Calculated properties

Q: What does GGA-PBE give for GaBAs2 (space group P-4m2) (-1% biaxial strain in the (001) plane)?
A: The E_strain is 2.016 meV/atom and the average in-plane stress (tensile positive) is -1.764 GPa.

Task: estimate the PET-OMAD-S (machine-learned potential) result for hcp Y (space group P63/mmc) (at 4 GPa).
Answer: B_0 47 GPa
Measurements on Y (P63/mmc) at ambient pressure find a bulk modulus of 41.17 GPa (single crystal, ultrasonic pulse-echo elastic constants of Smith and Gjevre).

Task: estimate the PET-OMAD-S (machine-learned potential) result for Al.
Answer: mean atomic volume 16.2 Å3/atom
Experiment gives Al (Fm-3m) a volume of 16.60 Å³/atom (diffraction).

Q: What does r²SCAN give for SrSnTe2 (space group P4/mmm, No. 123) (remark: doubtful: the cell and its end members may not have kept one structure)?
A: The mixing enthalpy with respect to Fm-3m SnTe and Fm-3m SrTe is 40.96 meV/atom.

Task: estimate the PBEsol on HSE06 bands + spin-orbit coupling result for O3-NaRhO2 (+1% (0001) biaxial strain).
Answer: directionally averaged electron mobility at 300 K 42.00 cm²/Vs, mean μ_e in the strained plane at 300 K 47.64 cm²/Vs and electron mobility perpendicular to the strained plane at 300 K 30.72 cm²/Vs

Task: estimate the GGA-PBEsol result for Zr2N2S (space group P-3m1, No. 164) (+2% biaxial (0001) strain at constant perpendicular cell length).
Answer: mean nearest-neighbour distance 2.288 Å, shortest N–neighbor distance in the first coordination shell 2.150 Å and longest N–X distance (X = first-shell neighbor) 2.159 Å

Task: estimate the PET-MAD-S 1.6 (machine-learned potential) result for rock-salt PbSe (space group Fm-3m) (-1.5% biaxial strain in the (111) plane).
Answer: mean atomic volume 29.3 Å3/atom
In the lab, unstrained PbSe (Fm-3m) shows a volume of 28.45 Å³/atom (120 K, diffraction).

Q: What does GGA-PBEsol give for blue gold (AuIn2)?
A: The density of states N(E) averaged over approximately E_F ± 0.2 eV is 0.342 states/eV per atom, the mean magnitude of the group velocity on the Fermi surface is 11.61 10⁵ m/s, the shear modulus (VRH average) is 21.39 GPa, the Hill-averaged Young's modulus is 58.13 GPa, the elastic tensor component C11 is 92.68 GPa and the elastic tensor component C12 is 56.41 GPa.

Q: What does r2SCAN+D3(BJ) give for 2H-SnS2 (space group P-3m1) (-1% biaxial strain in the (0001) plane)?
A: The mean atomic volume is 22.6 Å3/atom.

Q: What does PET-OMAD-S (machine-learned potential) give for Au2CuIn (space group P-6m2, No. 187)?
A: The elastic tensor component C44 is 40.11 GPa, the Voigt-Reuss-Hill Poisson ratio ν_VRH is 0.415, the polycrystalline longitudinal sound velocity is 3.249 km/s, the polycrystalline transverse sound velocity is 1.240 km/s and the Debye temperature Θ_D from the average sound velocity is 162.7 K.

Task: estimate the GGA-PBEsol result for ScInN2 (space group P4/nmm, No. 129).
Answer: mean atomic volume 11.8 Å3/atom

Q: What does DFT-LDA give for CaF2-type CoSi2 (+2% axial strain in the [110] direction)?
A: The lowest zone-center optical phonon frequency (negative if imaginary) is 325.5 cm^-1.

Task: estimate the GGA-PBEsol result for AgAl3 (space group I4/mmm, No. 139).
Answer: phonon-limited in-plane resistivity ρ_ab at 300 K 6.157 uOhm cm, c-axis resistivity due to electron-phonon scattering at 300 K 6.849 uOhm cm, EPC constant λ 0.536 and mean free path of electrons at 300 K 10.97 nm

Task: estimate the r²SCAN result for HfNbC2 (space group P4/mmm, No. 123).
Answer: intrinsic resistivity at 300 K 23.4 uOhm cm

Task: estimate the GGA-PBEsol result for B2 PtAl.
Answer: density of states N(E) averaged over approximately E_F ± 0.4 eV 0.338 states/eV per atom and Γ-point frequency of the computational cell's topmost phonon branch 285.5 cm^-1

Q: What does GGA-PBEsol give for AlBPSb (space group P3m1, No. 156) (remark: without LO-TO splitting)?
A: The highest phonon wavenumber at q = 0 (without LO–TO splitting) is 660 cm^-1.

Task: estimate the GGA-PBE result for CuAl2 (space group Fm-3m, No. 225) (in the unit cell of AuAl2).
Answer: theoretical energy band gap 0.00 eV
In experiments on unstrained CuAl2 (CuAl2 type, I4/mcm), the band gap is 0 eV (a metal, no gap).

Q: What does GGA-PBEsol give for ZnO (space group F-43m, No. 216) (+1% axial strain in the [001] direction)?
A: The ρ_calc is 5.729 g/cm3, the mean nearest-neighbour distance is 1.971 Å, the shortest Zn–neighbor distance in the first coordination shell is 1.971 Å, the longest Zn–X distance (X = first-shell neighbor) is 1.971 Å and the average transverse strain is -0.437 %.
When unstrained ZnO (zincite, P63mc) is measured, the density is 5.7 g/cm³.

Task: estimate the GFN1-xTB (tight binding) result for In2PAs (space group R-3m).
Answer: shear modulus (VRH average) 40.28 GPa, Hill-averaged Young's modulus 106.0 GPa, elastic tensor component C11 155.2 GPa, elastic tensor component C12 48.07 GPa, elastic tensor component C13 86.21 GPa and elastic tensor component C33 112.7 GPa

Task: estimate the GGA-PBEsol result for Au.
Answer: density of states N(E) averaged over approximately E_F ± 0.2 eV 0.284 states/eV per atom, mean magnitude of the group velocity on the Fermi surface 13.37 10⁵ m/s, direction-averaged ω_p 8.932 eV and direction-averaged resistivity scaling figure of merit (ρ_0λ) 8.364 10⁻¹⁶ Ω m²
As measured, it has a plasma energy of 9.03 eV (Drude fit by eye to infrared optical constants).

Task: estimate the PET-OMat-S (machine-learned potential) result for In2AlN3 (space group I-4m2, No. 119) (+1.2% axial strain in the [001] direction).
Answer: E_strain 0.719 meV/atom and uniaxial stress σ (positive in tension) 1.359 GPa

Q: What does PET-OMAD-S (machine-learned potential) give for ZnCdSeTe (space group Pmm2, No. 25)?
A: The mean atomic volume is 28.0 Å3/atom.

Task: estimate the DFT-LDA result for D022 VAl3 (space group I4/mmm, No. 139) (-0.8% axial strain in the [110] direction).
Answer: mean magnitude of the group velocity on the Fermi surface 2.122 10⁵ m/s

Q: What does r²SCAN give for ZrTiC (space group R3m, No. 160)?
A: The formation enthalpy is -0.74 eV/atom.